Calculated properties

formula, symmetry, theory, remark, result, experimental value
4H-SiC, P63mc, PBEsol on HSE06 bands + SOC, -, "μh (⊥ c, 300 K) 127.8 cm²/Vs; μh,c (300 K) 123.5 cm²/Vs; hole mobility along the stress direction at room temperature 127.8 cm²/Vs; average hole mobility perpendicular to the stress at room temperature 125.6 cm²/Vs", "hole mobility = 120 cm²/(V s) (4H, in the basal plane, 298 K), hole mobility = 120 cm²/(V s) (4H, along c, 298 K), hole mobility = 120 cm²/(V s) (4-layer polytype, 300 K, handbook's upper value for pure samples)"
HP3-SiS2, -, PBEsol on HSE06 bands + SOC, -, "μh (⊥ c, 300 K) 23.11 cm²/Vs; μh,c (300 K) 22.85 cm²/Vs; average hole mobility in the strained plane at room temperature 22.98 cm²/Vs; component of the hole mobility tensor normal to the strained plane at room temperature 23.11 cm²/Vs", -
wurtzite ZnTe, P63mc, PBEsol on HSE06 bands + SOC, -, "μh (⊥ c, 300 K) 178.5 cm²/Vs; μh,c (300 K) 90.83 cm²/Vs; hole mobility along the stress direction at room temperature 90.83 cm²/Vs; average hole mobility perpendicular to the stress at room temperature 178.5 cm²/Vs", "ZnTe (F-43m): hole mobility = 100 cm²/(V s) (298 K); ZnTe (zinc blende, F-43m): hole mobility = 100 cm²/(V s) (approximate)"
B2NP, No. 115, PBEsol on HSE06 bands + SOC, doubtful, "μh (⊥ c, 300 K) 487.3 cm²/Vs; μh,c (300 K) 463.8 cm²/Vs; hole mobility along the stress direction at room temperature 463.8 cm²/Vs; average hole mobility perpendicular to the stress at room temperature 487.3 cm²/Vs", -
ordered Mg0.5Zn0.5S, No. 160, PBEsol on HSE06 bands + SOC, doubtful, "μh (⊥ c, 300 K) 26.98 cm²/Vs; μh,c (300 K) 8.803 cm²/Vs; average hole mobility in the strained plane at room temperature 26.98 cm²/Vs; component of the hole mobility tensor normal to the strained plane at room temperature 8.803 cm²/Vs", -
ScGa2AlN4, No. 115, PBEsol on HSE06 bands + SOC, -, "μh (⊥ c, 300 K) 82.86 cm²/Vs; μh,c (300 K) 82.79 cm²/Vs; average hole mobility in the strained plane at room temperature 82.82 cm²/Vs; component of the hole mobility tensor normal to the strained plane at room temperature 82.86 cm²/Vs", -
Sc2InAlN4, No. 160, PBEsol on HSE06 bands + SOC, -, "μh (⊥ c, 300 K) 71.17 cm²/Vs; μh,c (300 K) 201.8 cm²/Vs; average hole mobility in the strained plane at room temperature 71.17 cm²/Vs; component of the hole mobility tensor normal to the strained plane at room temperature 201.8 cm²/Vs", -
2H-ZnS, -, PBEsol on HSE06 bands + SOC, -, "μh (⊥ c, 300 K) 41.79 cm²/Vs; μh,c (300 K) 28.56 cm²/Vs; average hole mobility in the strained plane at room temperature 35.17 cm²/Vs; component of the hole mobility tensor normal to the strained plane at room temperature 41.79 cm²/Vs", "ZnS (cubic, F-43m): hole mobility = 0.001 m²/(V s) (298 K); ZnS (phase not stated): hole mobility = 10 cm²/(V s) (single crystal, 300 K), hole mobility = 10 cm²/(V s) (300 K, high-purity)"
SnSi2Ge3, No. 119, PBEsol on HSE06 bands + SOC, -, "μh (⊥ c, 300 K) 4355 cm²/Vs; μh,c (300 K) 3548 cm²/Vs; hole mobility along the stress direction at room temperature 3548 cm²/Vs; average hole mobility perpendicular to the stress at room temperature 4355 cm²/Vs", -
wurtzite CdS, -, PBEsol on HSE06 bands + SOC, -, "μh (⊥ c, 300 K) 26.09 cm²/Vs; μh,c (300 K) 19.46 cm²/Vs; average hole mobility in the strained plane at room temperature 22.77 cm²/Vs; component of the hole mobility tensor normal to the strained plane at room temperature 26.09 cm²/Vs", "hole mobility = 15 cm²/(V s) (in the basal plane, 295 K, drift mobility, time of flight), hole mobility = 50 cm²/(V s) (wurtzite, 300 K), hole mobility = 0.005 m²/(V s), or 50 cm²/(V s) (300 K, pure)"
Sc2InN3, No. 164, PBEsol on HSE06 bands + SOC, -, "μh (⊥ c, 300 K) 274.5 cm²/Vs; μh,c (300 K) 112.5 cm²/Vs; average hole mobility in the strained plane at room temperature 274.5 cm²/Vs; component of the hole mobility tensor normal to the strained plane at room temperature 112.5 cm²/Vs", -
ordered Mg0.5Cd0.5Te, No. 115, PBEsol on HSE06 bands + SOC, doubtful, "μh (⊥ c, 300 K) 49.97 cm²/Vs; μh,c (300 K) 47.07 cm²/Vs; average hole mobility in the strained plane at room temperature 49.97 cm²/Vs; component of the hole mobility tensor normal to the strained plane at room temperature 47.07 cm²/Vs", -